Simulation summary

Compound	Space group	System	lab value	Functional	Remark	ε$_s$
Li$_5$NCl$_2$	R$\bar{3}$m, #166	+1.5% uniaxial strain along [1-100], other dimensions held	-	r2SCAN	-	10.2
layered hexagonal ScN	-	-	ScN (Fm-3m): static permittivity 29.5 (film, spectroscopic ellipsometry)	PBE	doubtful	34.7
ordered Mg$_{0.5}$Cd$_{0.5}$Te	I$\bar{4}$2d, #122	-	-	PBE	-	9.8
alpha-BiB3O6	C2	-	static permittivity 13.8 (α, single crystal, 298 K, eps33 component, constant stress, impedance method)	PBE	doubtful: it relaxed to a cell whose proportions differ from the given one's by over 8%	8.3
AsBa2Br2Cs	No. 187	+1.5% isotropic strain within the (0001) plane	-	r2SCAN	-	11.0
wurtzite GaP	P6$_3$mc, #186	+0.5% uniaxial strain along [11-20]	unstrained GaP (cubic, F-43m): static permittivity 11.11	PBEsol	doubtful	12.3
KSrCO3F	P-6m2	-	-	r2SCAN	-	11.2
3R-CuAlO$_2$	-	+1.2% biaxial strain in the (0001) plane	unstrained CuAlO2 (R-3m): static permittivity 9.3 (single crystal, in the basal plane, infrared reflectance and fringe fit)	PBE	-	9.6
ordered Sc$_{0.5}$Ga$_{0.5}$N	P$\bar{4}$m2, #115	-	-	PBEsol	-	12.3
cubic perovskite RbZnF3	Pm-3m	-	-	PBEsol	-	8.2
CaF$_2$	P4$_2$/mnm, #136	-	CaF2 (fluorite, Fm-3m): static permittivity 6.8	PBE	-	6.7
LiCl	P6$_3$mc, #186	+1.5% shear strain between [0001] and [11-20]	unstrained LiCl (Fm-3m): static permittivity 11.05 (static)	PBEsol	-	4.6